Task: estimate the r2SCAN meta-GGA result for Ga2PAs (P-4m2).
Answer: unit-cell edge length a 3.929 angstrom, lattice parameter c 11.11 angstrom, calculated density 4.750 g/cc and average nearest-neighbor distance ⟨dNN⟩ 2.399 angstrom

Q: What does r2SCAN meta-GGA give for Pb₇S₂Se₂Te₃ (#12)?
A: The unit-cell edge length a is 19.46 angstrom, the b is 4.423 angstrom, the lattice parameter c is 10.83 angstrom, the calculated density is 7.887 g/cc, the average nearest-neighbor distance ⟨dNN⟩ is 3.056 angstrom and the ∠(a, c) of the conventional cell is 111.8 deg.

Task: estimate the r2SCAN meta-GGA result for the nickel silver copper oxide NiAg₂CuO₄ (#10) ((001) biaxial strain, ε = -1%).
Answer: unit-cell edge length a 5.010 angstrom, b 2.932 angstrom, lattice parameter c 6.437 angstrom, calculated density 7.369 g/cc, average nearest-neighbor distance ⟨dNN⟩ 1.961 angstrom and d_min(Ag–first shell) 2.072 angstrom

Q: What does r2SCAN meta-GGA give for the Ni-Cu-Al compound NiCuAl₂ (#44)?
A: The unit-cell edge length a is 2.746 angstrom, the b is 7.803 angstrom, the lattice parameter c is 4.733 angstrom, the calculated density is 5.771 g/cc, the average nearest-neighbor distance ⟨dNN⟩ is 2.483 angstrom and the d_min(Al–first shell) is 2.478 angstrom.

Task: estimate the DFT (PBEsol) result for the Cd-Zn compound CdZn₅ (#189).
Answer: unit-cell edge length a 4.892 angstrom, lattice parameter c 4.430 angstrom, calculated density 7.943 g/cc and average nearest-neighbor distance ⟨dNN⟩ 2.733 angstrom

Q: What does r²SCAN+D3(BJ) give for Hf2ZrSnS8 (P-1) (C2/m order)?
A: The unit-cell edge length a is 3.640 angstrom, the b is 6.956 angstrom, the lattice parameter c is 11.28 angstrom, the calculated density is 5.032 g/cc and the average nearest-neighbor distance ⟨dNN⟩ is 2.536 angstrom.

Task: estimate the HSE06+D3 result for C₁₀H₁₀O₄S₂ (#2).
Answer: unit-cell edge length a 5.528 angstrom, b 6.822 angstrom, lattice parameter c 7.549 angstrom, calculated density 1.645 g/cc, average nearest-neighbor distance ⟨dNN⟩ 1.172 angstrom and d_min(H–first shell) 1.011 angstrom
As measured, it has a = 5.563, b = 6.931, c = 7.617 Å (single crystal, 296 K, single-crystal X-ray diffraction, on the paper's own axes).

Task: estimate the r2SCAN meta-GGA result for the Ta-Nb-Ru compound Ta₂NbRu₃ (#123) (pressurized to 10 GPa).
Answer: unit-cell edge length a 3.028 angstrom, lattice parameter c 10.04 angstrom, calculated density 13.68 g/cc, average nearest-neighbor distance ⟨dNN⟩ 2.669 angstrom, d_min(Ru–first shell) 2.619 angstrom and distance from ruthenium to the furthest atom in its first coordination sphere 3.174 angstrom

Task: estimate the r2SCAN meta-GGA result for CsScH₂P₂O₈ (#14) (+3% [100] uniaxial strain).
Answer: unit-cell edge length a 5.536 angstrom, b 9.109 angstrom, lattice parameter c 14.59 angstrom, calculated density 3.348 g/cc, average nearest-neighbor distance ⟨dNN⟩ 1.518 angstrom and d_min(P–first shell) 1.516 angstrom
Experimentally, CsScH2P2O8 (P21/c) has a = 5.364, b = 9.16, c = 14.705 Å (single crystal, 295 K, single-crystal X-ray diffraction, on the paper's own axes).

Task: estimate the HSE06+D3 result for C₂H₈N₂ (#14) (pressurized to 4 GPa).
Answer: unit-cell edge length a 4.656 angstrom, b 4.785 angstrom, lattice parameter c 6.659 angstrom, calculated density 1.419 g/cc, average nearest-neighbor distance ⟨dNN⟩ 1.054 angstrom and d_min(C–first shell) 1.090 angstrom
Experiment gives C2H8N2 (P21/c) a = 5.102, b = 7.197, c = 5.535 Å (274 K, X-ray diffraction, on the paper's own axes).

Task: estimate the HSE06 hybrid DFT result for LiCuZnHfS₄ (#16) (+2% [010] uniaxial strain).
Answer: unit-cell edge length a 5.376 angstrom, b 5.623 angstrom, lattice parameter c 5.506 angstrom, calculated density 4.415 g/cc, average nearest-neighbor distance ⟨dNN⟩ 2.372 angstrom and d_min(Li–first shell) 2.410 angstrom

Task: estimate the r²SCAN+D3(BJ) result for the titanium zirconium platinum sulfide TiZrPtS₆ (#156) (pressurized to 2 GPa).
Answer: unit-cell edge length a 3.521 angstrom, lattice parameter c 16.13 angstrom, calculated density 5.048 g/cc, average nearest-neighbor distance ⟨dNN⟩ 2.448 angstrom, d_min(Ti–first shell) 2.439 angstrom and distance from titanium to the furthest atom in its first coordination sphere 2.441 angstrom

Q: What does r2SCAN meta-GGA give for the lanthanum iridium silicide La₄Ir₃Si (#25) (pressurized to 3 GPa)?
A: The unit-cell edge length a is 4.176 angstrom, the b is 4.241 angstrom, the lattice parameter c is 10.77 angstrom, the calculated density is 10.10 g/cc, the average nearest-neighbor distance ⟨dNN⟩ is 2.801 angstrom and the average distance from the Si site to its 2 nearest neighbors is 2.486 angstrom.

Q: What does r²SCAN+D3(BJ) give for 4H(a)-tantalum diselenide ((0001) biaxial strain, ε = +3%)?
A: The unit-cell edge length a is 3.555 angstrom, the lattice parameter c is 25.39 angstrom, the calculated density is 8.102 g/cc, the average nearest-neighbor distance ⟨dNN⟩ is 2.619 angstrom, the d_min(Se–first shell) is 2.617 angstrom and the distance from selenium to the furthest atom in its first coordination sphere is 2.622 angstrom.
In the lab, unstrained TaSe2 (4H(a), P-6m2) shows a = 3.43, c = 25.55 Å. In the lab, unstrained TaSe2 (4Ha, P-6m2) shows a density of 8.665 g/cm³.

Q: What does r2SCAN meta-GGA give for Ca4Ni4Si3Ge (R3) (+3% biaxial strain in the (0001) plane)?
A: The unit-cell edge length a is 8.930 angstrom, the lattice parameter c is 10.32 angstrom, the calculated density is 3.856 g/cc, the average nearest-neighbor distance ⟨dNN⟩ is 2.463 angstrom, the d_min(Ca–first shell) is 2.866 angstrom and the distance from calcium to the furthest atom in its first coordination sphere is 3.856 angstrom.

Q: What does rVV10 give for C4H24Cl2N8NiO8S4 (P-1)?
A: The unit-cell edge length a is 7.967 angstrom, the b is 8.559 angstrom, the lattice parameter c is 8.715 angstrom, the calculated density is 1.888 g/cc and the average nearest-neighbor distance ⟨dNN⟩ is 1.223 angstrom.

Q: What does r2SCAN meta-GGA give for the Sr-La-Cu-Ag compound SrLa₂Cu₃Ag₃ (#189)?
A: The unit-cell edge length a is 7.850 angstrom, the lattice parameter c is 3.928 angstrom, the calculated density is 6.968 g/cc, the average nearest-neighbor distance ⟨dNN⟩ is 2.811 angstrom, the d_min(La–first shell) is 3.252 angstrom and the distance from lanthanum to the furthest atom in its first coordination sphere is 3.281 angstrom.

Task: estimate the r2SCAN meta-GGA result for the copper zinc oxide CuZnO₂ (#156).
Answer: unit-cell edge length a 3.193 angstrom, lattice parameter c 5.257 angstrom, calculated density 5.758 g/cc and average nearest-neighbor distance ⟨dNN⟩ 1.943 angstrom

Task: estimate the r2SCAN meta-GGA result for Sc6FeSe2 (P-62m).
Answer: unit-cell edge length a 7.404 angstrom, lattice parameter c 3.712 angstrom, calculated density 4.556 g/cc and average nearest-neighbor distance ⟨dNN⟩ 2.760 angstrom

Task: estimate the HSE06 hybrid DFT result for hanawaltite (Hg₇O₃Cl₂) ((001) biaxial strain, ε = +2%).
Answer: unit-cell edge length a 6.690 angstrom, b 12.02 angstrom, lattice parameter c 14.30 angstrom, calculated density 8.800 g/cc, average nearest-neighbor distance ⟨dNN⟩ 2.243 angstrom and d_min(O–first shell) 2.032 angstrom
Experimentally, Hg7O3Cl2 (Pbcm) has a = 6.471, b = 11.796, c = 13.89 Å (diffraction, on the paper's own axes).

Q: What does r2SCAN meta-GGA give for the yttrium scandium indium nitride YSc₆InN₈ (#12)?
A: The unit-cell edge length a is 10.26 angstrom, the b is 4.597 angstrom, the lattice parameter c is 9.135 angstrom, the calculated density is 5.042 g/cc, the average nearest-neighbor distance ⟨dNN⟩ is 2.248 angstrom and the ∠(a, c) of the conventional cell is 116.5 deg.

Q: What does HSE06 hybrid DFT give for monoclinic HfO2 (P21/c)?
A: The unit-cell edge length a is 5.097 angstrom, the b is 5.147 angstrom, the lattice parameter c is 5.267 angstrom, the calculated density is 10.26 g/cc, the average nearest-neighbor distance ⟨dNN⟩ is 2.065 angstrom and the ∠(a, c) of the conventional cell is 99.62 deg.
In experiments on it, a = 5.117, b = 5.175, c = 5.291 Å (on the paper's own axes) and the density is 10.108 g/cm³ (monoclinic, baddeleyite type, 298 K, X-ray density).

Task: estimate the r2SCAN meta-GGA result for the vanadium manganese copper silicide V₁₀MnCuSi₄ (#121) (pressurized to 20 GPa).
Answer: unit-cell edge length a 6.371 angstrom, lattice parameter c 9.098 angstrom, calculated density 6.657 g/cc, average nearest-neighbor distance ⟨dNN⟩ 2.303 angstrom, d_min(V–first shell) 2.168 angstrom and distance from vanadium to the furthest atom in its first coordination sphere 2.813 angstrom

Task: estimate the r2SCAN meta-GGA result for the Pt-Ti-Al compound PtTi₄Al₅ (#83).
Answer: unit-cell edge length a 7.205 angstrom, lattice parameter c 3.034 angstrom, calculated density 5.498 g/cc, average nearest-neighbor distance ⟨dNN⟩ 2.678 angstrom, d_min(Pt–first shell) 2.583 angstrom and distance from platinum to the furthest atom in its first coordination sphere 2.583 angstrom

Task: estimate the DFT (PBEsol) result for HgAsP (#5) (-2.4% [010] uniaxial strain).
Answer: unit-cell edge length a 6.952 angstrom, b 5.402 angstrom, lattice parameter c 6.955 angstrom, calculated density 8.044 g/cc, average nearest-neighbor distance ⟨dNN⟩ 2.455 angstrom and d_min(Hg–first shell) 2.720 angstrom

Q: What does r2SCAN meta-GGA give for WIn₂OF₅ (#107) (pressurized to 6 GPa)?
A: The unit-cell edge length a is 5.688 angstrom, the lattice parameter c is 8.410 angstrom, the calculated density is 6.402 g/cc, the average nearest-neighbor distance ⟨dNN⟩ is 2.093 angstrom, the d_min(O–first shell) is 1.736 angstrom and the distance from oxygen to the furthest atom in its first coordination sphere is 1.736 angstrom.

Q: What does r2SCAN meta-GGA give for BaSbAs₂ (#12)?
A: The unit-cell edge length a is 10.39 angstrom, the b is 8.050 angstrom, the lattice parameter c is 6.294 angstrom, the calculated density is 5.597 g/cc, the average nearest-neighbor distance ⟨dNN⟩ is 2.725 angstrom and the ∠(a, c) of the conventional cell is 112.8 deg.

Q: What does DFT (PBEsol) give for the iron cobalt platinum nitride FeCo₂PtN (#123)?
A: The unit-cell edge length a is 3.739 angstrom, the lattice parameter c is 3.820 angstrom, the calculated density is 11.91 g/cc, the average nearest-neighbor distance ⟨dNN⟩ is 2.032 angstrom, the d_min(Co–first shell) is 1.869 angstrom and the distance from cobalt to the furthest atom in its first coordination sphere is 1.869 angstrom.

Q: What does r2SCAN meta-GGA give for the Ca-Pd-Cu-Ag compound Ca₈Pd₆CuAg (#42) ((100) biaxial strain, ε = -4.5%)?
A: The unit-cell edge length a is 8.395 angstrom, the b is 8.389 angstrom, the lattice parameter c is 20.81 angstrom, the calculated density is 5.124 g/cc, the average nearest-neighbor distance ⟨dNN⟩ is 2.769 angstrom and the d_min(Cu–first shell) is 2.491 angstrom.

Task: estimate the DFT (PBEsol) result for the lanthanum cobalt platinum silicide LaCoPtSi₂ (#129) (FM state).
Answer: unit-cell edge length a 4.166 angstrom, lattice parameter c 9.682 angstrom, calculated density 8.878 g/cc and average nearest-neighbor distance ⟨dNN⟩ 2.537 angstrom

Q: What does HSE06+D3 give for GeH₃BCl₅NSi (#11)?
A: The unit-cell edge length a is 7.689 angstrom, the b is 7.159 angstrom, the lattice parameter c is 9.313 angstrom, the calculated density is 1.983 g/cc, the average nearest-neighbor distance ⟨dNN⟩ is 1.684 angstrom and the ∠(a, c) of the conventional cell is 92.34 deg.

Q: What does r2SCAN meta-GGA give for In₄Ga₂N₃As₃ (#156)?
A: The unit-cell edge length a is 3.794 angstrom, the lattice parameter c is 19.17 angstrom, the calculated density is 6.014 g/cc and the average nearest-neighbor distance ⟨dNN⟩ is 2.262 angstrom.